| Crystal | Symmetry | Case | Functional | Remark | Result | experiment |
|---|---|---|---|---|---|---|
| C49 hafnium disilicide | - | phosphorus interstitial defect | r2SCAN | - | total magnetic moment of the cell with one extra P atom relative to the pristine cell 0.00 Bohr magnetons | - |
| BaSm$_5$Al$_3$Si$_9$ON$_{20}$ | P1 | bromine interstitial defect | the study of a defect in HSE06 (with r²SCAN's lattice and size correction) | 4f levels left out | HSE06 donor charge transition level below the conduction band minimum 2.89 eV; defect acceptor charge transition level (CTL) relative to E$_V$ from the HSE06 hybrid functional 1.15 eV; HSE06 energy separation between the deepest defect level and the nearest band edge 1.15 eV | - |
| Sc$_2$Rh$_6$B | Fm$\bar{3}$m | - | r²SCAN+rVV10 | - | ρ 9.53 g cm⁻³; signed distance to the hull of all other phases (positive above) -77 meV per atom; energy of cohesion 6.32 eV atom⁻¹; electronic DOS g(E$_F$) 0.58 per eV per atom | - |
| Y$_2$BiO$_2$ | I4/mmm | - | r2SCAN | - | G-modulus 36 GPa; modulus of elasticity in tension 93 GPa | - |
| La$_2$O$_2$(O$_2$) | C2/m | - | HSE06 | - | magnetic moment per atom 0.0 μB per atom | - |
| Sr$_2$SiS$_4$ | P2$_1$/m | - | r²SCAN+rVV10 | - | ρ 3.26 g cm⁻³; energy of cohesion 4.84 eV atom⁻¹ | density 3.23 g/cm³ (monoclinic, X-ray density) |
| RuSi$_{31}$B$_{16}$P$_{16}$ | C2 | - | r2SCAN | - | G-modulus 103 GPa; modulus of elasticity in tension 244 GPa | - |
| Sc$_5$Au$_4$Tl | R$\bar{3}$m | - | r2SCAN | - | mean atomic volume 20 Å^3/atom | - |
| AcNi$_2$Ge | R$\bar{3}$m | - | r2SCAN | - | magnetic moment per atom 0.0 μB per atom | - |
| Wadsley–Roth Nb$_9$VO$_{25}$ | - | germanium substitutional on niobium | r²SCAN, against HSE06's band edges | - | donor depth below E$_c$ 2.26 eV; acceptor transition level relative to the valence band maximum 1.25 eV; depth of the defect's deepest level from the nearer band edge 1.25 eV | - |
| Cd2Ge2AsP3 | C2 | - | r²SCAN with spin-orbit coupling | - | r²SCAN-calculated overall uniaxial share of spin polarisation at the valence band edge 82 %; CB-edge spin splitting Δ$_c$ from r2SCAN 0.000 meV; coefficient of the k-linear term in the conduction-band-edge spin splitting calculated with r2SCAN 0.17 eV Å; r2SCAN Rashba fraction of the CBM spin texture 91 %; proportion of conduction band edge spin polarization along one axis, r2SCAN meta-GGA 66 %; overall weight of one spin axis in the CB-edge spin texture with the r2SCAN meta-GGA 66 % | - |
| Pt17SiO36 | P-3m1 | (01-12) surface | r²SCAN+rVV10 | - | surface energy σ 1.2 J/m² | - |
| AgCd2GaS4 | I-42m | (101) surface | r2SCAN | - | surface energy σ 0.5 J/m² | - |
| Zr$_3$BiTe | P2$_1$/m | - | r2SCAN | - | heat of formation -0.7 eV atom⁻¹ | - |
| SmYCo$_4$ | F$\bar{4}$3m | - | r2SCAN | 4f moments left out | highest magnetic moment on any atom 1.45 Bohr magnetons; spontaneous magnetization 0.49 T; absolute spin polarisation at the Fermi level 80 %; energy gain of the FM state over the most stable alternative spin configuration 16 meV per magnetic atom | - |
| Cd4MnTe5 | I-4 | - | r²SCAN+rVV10 | - | calculated energy gap 1.5 eV | Cd4MnTe5 (alloy, F-43m): band gap 1.72 eV (UV-visible-NIR absorption edge) |